Calculated properties

Formula	Space group	System	Functional	Remark	Result	expt.
rhombohedral Co₃Cu₃Al₂	R3̄m, no. 166	-	r²SCAN	doubtful	V/N 11.8 Å³/atom	-
rhombohedral ordered Zr₀.₅Hf₀.₅C	R3̄m, no. 166	-	GGA-PBEsol	-	N(E) within ~0.2 eV of EF 0.149 states/eV per atom; average Fermi velocity 5.810 10⁵ m/s	-
monoclinic ordered SnS₀.₇₅Se₁.₂₅	Cm, no. 8	-4.5% biaxial strain in (010), no Poisson relaxation	rev-vdW-DF2	-	strain-induced change in total energy 30.92 meV/atom; mean in-plane stress (negative in compression) -4.905 GPa	-
rhombohedral HgAgBr₂	R3m, no. 160	-	PET-MAD-S 1.6 (machine-learned potential)	doubtful: it relaxed to a cell whose proportions differ from the given one's by over 8%	E_f -0.33 eV/atom	-
orthorhombic VW₃	Cmmm, no. 65	(001) plane strained biaxially by -1%	PET-MAD-S 1.6 (machine-learned potential)	-	strain-induced change in total energy 4.027 meV/atom; mean in-plane stress (negative in compression) -4.225 GPa	-
β-Ti	-	-	CHGNet 0.3.0 (machine-learned potential)	-	V/N 17.5 Å³/atom	volume 17.68 Å³/atom (298 K, diffraction)
trigonal TiSn₃S₄Se₄	P3m1, no. 156	-	PET-OMAD-S+D3(BJ) (machine-learned potential)	-	C44 14.72 GPa	-
monoclinic Au₂BiAsO₈	C2, no. 5	with the lattice vectors of Au₂SbAsO₈	SCAN	-	calculated energy gap 1.25 eV	-
orthorhombic Bi₂O₅	Cmmm, no. 65	-	GGA-PBE	doubtful: it includes the strain energy of another functional's geometry	E_f -0.52 eV/atom	-
hexagonal Zr₂InB	P6₃/mmc, no. 194	-	GGA-PBEsol	-	V/N 19.2 Å³/atom	-
In₃AlGa₂Se₆	-	isolated sheet, biaxial strain ε∥ = +4.8%	GGA-PBEsol	-	effective mass of electrons 0.17 mₑ	-
tetragonal Cu₂NiPbS₄	I4̄, no. 82	-	SevenNet-0 (machine-learned potential)	-	C44 13.33 GPa; Poisson's ratio νH in the Hill approximation 0.421; speed of sound (longitudinal, polycrystalline) 3.737 km/s; transverse sound velocity vt of the polycrystalline aggregate 1.382 km/s; Debye temperature from elastic wave velocities 171.8 K	-
monoclinic Ti₃NiSi₄	Pm, no. 6	-1.5% [001] uniaxial strain	GGA-PBE	-	N(E) within ~0.2 eV of EF 0.517 states/eV per atom; strain-induced change in total energy 0.343 meV/atom; uniaxial stress σ (positive in tension) -0.514 GPa	-
orthorhombic Ru₅CuAl₆	Cmmm, no. 65	-2.4% [001] uniaxial strain	PET-OMAD-S (machine-learned potential)	-	V/N 13.0 Å³/atom	-
MgCoGeO4	Imma	-0.5% biaxial strain in the (010) plane	MACE-MPA-0 (machine-learned potential)	-	V/N 10.8 Å³/atom	-
WTe₂	-	isolated sheet	HSEsol	-	ionisation energy 5.11 eV	-
trigonal HgZn₂S₃	P3m1, no. 156	(0001) plane strained biaxially by +1%	Stillinger-Weber (force field)	-	V/N 21.7 Å³/atom	-
spinel Na₂WO₄	-	-	GGA-PBEsol	without LO-TO splitting	highest phonon wavenumber at q = 0 (without LO–TO splitting) 927 cm^-1	highest zone-centre phonon 930 cm⁻¹ (cubic spinel, ceramic, Raman spectroscopy)
orthorhombic ordered Hf₀.₂₅Ti₀.₇₅Si	Pmmm, no. 47	-	GGA-PBEsol	-	V/N 14.8 Å³/atom	-
trigonal Pb₃HfZrTiO₉	P3m1, no. 156	+2% biaxial strain in (0001), no Poisson relaxation	revPBE	-	hole effective mass mh* harmonically averaged over directions 1.828 mₑ; strain-induced change in total energy 10.33 meV/atom; mean in-plane stress (negative in compression) 5.460 GPa	-
cubic VCoSi	F4̄3m, no. 216	-	GGA-PBE	-	C44 112.5 GPa; Poisson's ratio νH in the Hill approximation 0.269; speed of sound (longitudinal, polycrystalline) 7.624 km/s; transverse sound velocity vt of the polycrystalline aggregate 4.289 km/s; Debye temperature from elastic wave velocities 599.2 K	-
rhombohedral CuBiF₄	R3̄m, no. 166	-	PBE+D3(BJ)	-	effective mass of electrons 0.97 mₑ	-
monoclinic ordered Zr₀.₅Ti₀.₅WSi₂	Pm, no. 6	-	MACE-MPA-0 (machine-learned potential)	doubtful: it relaxed to a cell whose proportions differ from the given one's by over 8%	V/N 15.0 Å³/atom	-
hexagonal ordered Si₀.₅Sn₀.₅	P6₃mc, no. 186	-	rSCAN	doubtful: it includes the strain energy of another functional's geometry	E_f 0.16 eV/atom	-
Ba2SrTeO6	R-3	-	WC	-	calculated lowest direct band-gap energy E_dir 3.561 eV	-
tetragonal Ca₂CuBiO₄	P4/mmm, no. 123	-	r2SCAN+D3(BJ)	doubtful: it includes the strain energy of another functional's geometry	E_f -1.77 eV/atom	-
thortveitite-type Cd₂As₂O₇	C2/m, no. 12	-	CHGNet 0.3.0 (machine-learned potential)	-	V/N 14.5 Å³/atom	volume 13.55 Å³/atom (293 K, diffraction)
trigonal W₂MoN₃	P3m1, no. 156	(0001) plane strained biaxially by -2%	GGA-PBE	-	calculated energy gap 0.00 eV	-
trigonal ordered InSe₀.₇₅S₀.₂₅	P3m1, no. 156	uniaxial ε_[11̄00] = +1%, ε⊥ = 0	PBE+D3(BJ)	-	mean nearest-neighbour distance 2.628 Å; minimum first-shell distance around S 2.562 Å; maximum first-shell bond length around sulfur 2.567 Å	-
rhombohedral ordered Zr₀.₂Ti₀.₈N	R3̄m, no. 166	(0001) plane strained biaxially by +1.6%	GFN1-xTB (tight binding)	-	strain-induced change in total energy 7.241 meV/atom; mean in-plane stress (negative in compression) 6.760 GPa	-
monoclinic ordered PbS₀.₉Se₀.₁	C2/m, no. 12	+3% [001] uniaxial strain	PET-OMAD-S (machine-learned potential)	-	strain-induced change in total energy 3.087 meV/atom; uniaxial stress σ (positive in tension) 1.292 GPa	-
orthorhombic ordered Cd₀.₇₅Zn₀.₂₅S₀.₅Se₀.₅	Cmm2, no. 35	-	r2SCAN+D3(BJ)	-	hole effective mass mh* harmonically averaged over directions 0.334 mₑ	-